Calculated properties

* Ba3Mg2Cu2As4 (P-3m1): PET-OMat-S (machine-learned potential) (remark: without LO-TO splitting) ω_max(Γ) 278 1/cm
* trigonal WCuAl (P3₁12, No. 151): SevenNet-l3i5 (machine-learned potential) G_Hill 32.66 GPa, Young's modulus (Voigt–Reuss–Hill average) 92.72 GPa, elastic stiffness c11 238.1 GPa, elastic stiffness c12 156.0 GPa, elastic stiffness c13 156.3 GPa, elastic stiffness c33 335.7 GPa
* tetragonal ScHf₂Ir₃ (P4/mmm, No. 123): PET-OMAD-S (machine-learned potential) enthalpy of formation -0.93 eV per atom
* tetragonal Hf₂LiIn (P4/mmm, No. 123): PBEsol (ρλ)_avg over directions 24.25 10⁻¹⁶ Ω m², product of resistivity and electron mean free path in the ab plane 26.48 10⁻¹⁶ Ω m², product of resistivity and electron mean free path along the c direction 20.75 10⁻¹⁶ Ω m², ν_VRH 0.317, vL (polycrystal) 3.713 km s⁻¹, shear sound speed (polycrystalline) 1.923 km s⁻¹
* rhombohedral ScCuGa₂ (R3̄m, No. 166): PET-MAD-S 1.6 (machine-learned potential) cell volume per atom 16.9 Å³/atom
* rhombohedral BaPdCuGa (R3m, No. 160), under biaxial strain of -1.5% in the (0001) plane: r2SCAN+SOC DOS within ~0.2 eV of EF 0.592 states/eV per atom, average Fermi velocity 5.410 10⁵ m/s, average in-plane stress (σxx + σyy)/2 (tensile > 0) -2.277 GPa
* tetragonal ReInAl₂ (I4/mmm, No. 139), cell parameters taken from MnInAl₂: HSE06 (remark: without LO-TO splitting) ω_max(Γ) 266 1/cm
* ZnTe: bond-order (force field) cell volume per atom 27.4 Å³/atom; vs experimental value: volume 28.22 Å³/atom (diffraction)